With GGA-PBEsol, we obtain for LiAu2Al in Fm-3m (on the lattice of ZrAu2Al) a bulk modulus of 42 GPa.
Calculations on Ba2Pd2TeSeO12 in C2 with MACE-MPA-0 (machine-learned potential) yield a formation energy of -1.4 eV/atom.
Calculations on KTlIn2Cl4 in P2/m with r²SCAN yield a shear modulus (Hill average) of 6.39 GPa, a Young's modulus (Hill average) of 17.42 GPa, a Poisson's ratio (Hill average) of 0.363, a longitudinal speed of sound in a polycrystal of 2.750 km/s and a transverse speed of sound in a polycrystal of 1.274 km/s.
Calculations on ZnCrF6 in R-3 with GGA-PBEsol yield a net magnetic moment of 0.2 μB/atom.
Calculations on LaLu2Ni4Zn2 in C2/m with MACE-MPA-0 (machine-learned potential) (remark: without LO-TO splitting) yield a highest zone-center phonon frequency of 232 cm-1.
With HSE, we obtain for Cs2NaGaBr6 in Fm-3m a volume of 34 Å³/atom.
With BEEF-vdW, we obtain for Ti2Co3Zn in R-3m (remark: without LO-TO splitting) a highest zone-center phonon frequency of 399 cm-1.
With r²SCAN, we obtain for Rb2CaSe2O8 in R-3m (-0.75% biaxial strain in the (0001) plane) an energy relative to the unstrained cell of 0.740 meV/atom and a mean in-plane stress, positive in tension of -0.747 GPa.
With TASK, we obtain for Pb2SnS2Te in P-3m1 a calculated band gap of 1.0 eV.
With r²SCAN, we obtain for Ba4Rh2Au2CN in I4/mmm an elastic constant C33 of 232.9 GPa, an elastic constant C44 of 13.79 GPa, a Poisson's ratio (Hill average) of 0.310, a longitudinal speed of sound in a polycrystal of 3.564 km/s, a transverse speed of sound in a polycrystal of 1.871 km/s and an elastic Debye temperature of 211.7 K.
Calculations on In3Ga3P2As4 in P3m1 with N12-SX yield a calculated band gap of 0.9 eV.
As measured, GaSe (P63mc) has a volume of 24.41 Å³/atom (diffraction). Calculations on delta-gallium monoselenide in P6_3mc with HSE06+D3 yield a volume of 25 Å³/atom.
Calculations on IrPd5Si3 in I-4m2 with GGA-PBEsol yield a density of states within about 0.2 eV of the Fermi level of 0.321 states/eV per atom, a shear modulus (Hill average) of 62.74 GPa, a Young's modulus (Hill average) of 170.1 GPa, an elastic constant C11 of 285.2 GPa, an elastic constant C12 of 170.2 GPa and an elastic constant C13 of 135.3 GPa.
With GGA-PBEsol, we obtain for Fe2Pt3Ni2 in Cm (-3% biaxial strain in the (010) plane) a net magnetic moment of 1.1 μB/atom.
Calculations on ZrAl2N in Cmmm with MS-B86bl yield a formation energy of -0.6 eV/atom.
With HSE, we obtain for CuHg2GaSe4 in Fmm2 a calculated band gap of 0.5 eV.
Calculations on Al5WCo4 in P4/mmm with r²SCAN yield a density of states within about 0.2 eV of the Fermi level of 0.550 states/eV per atom.
Experiment gives CdIn2O4 (spinel, Fd-3m) at ambient pressure a = 9.167 Å and a density of 6.92 g/cm³ (powder). With HSE, we obtain for cubic spinel cadmium indium oxide (at 4 GPa) a lattice constant a of 9.132 Å, a density of 7.082 g/cm³ and a mean distance to the nearest neighbour of 2.172 Å.
With PET-OMat-S (machine-learned potential), we obtain for CrCo2 in Cmcm (+1% biaxial strain in the (001) plane) a volume of 11 Å³/atom.
Calculations on Ba2Cu4Sn2SeS5Te2 in P1 with PET-OMat-S+D3(BJ) (machine-learned potential) yield a bulk modulus of 38 GPa.
Calculations on MnAl2 in P4/mmm with RPA@PBEsol (remark: doubtful: it includes the strain energy of another functional's geometry) yield a formation energy of -0.2 eV/atom.
Calculations on alpha-perfluoromethane (at 2 GPa) with HSE06+D3 yield a mean distance to the nearest neighbour of 1.324 Å, a shortest distance from F to its first shell of neighbours of 1.323 Å and a longest distance from F to its first shell of neighbours of 1.324 Å.
Calculations on Co2FeSi in P4_2/mmc with r²SCAN (remark: doubtful: it includes the strain energy of another functional's geometry) yield an energy relative to the Fm-3m order of 84.67 meV/atom.
With r²SCAN, we obtain for PbZn3Te4 in R3m a density of 5.858 g/cm³, a mean distance to the nearest neighbour of 2.705 Å, a lattice constant a of 4.364 Å, a lattice constant c of 47.11 Å and a mean distance from the Te site to its first shell of neighbours of 2.663 Å.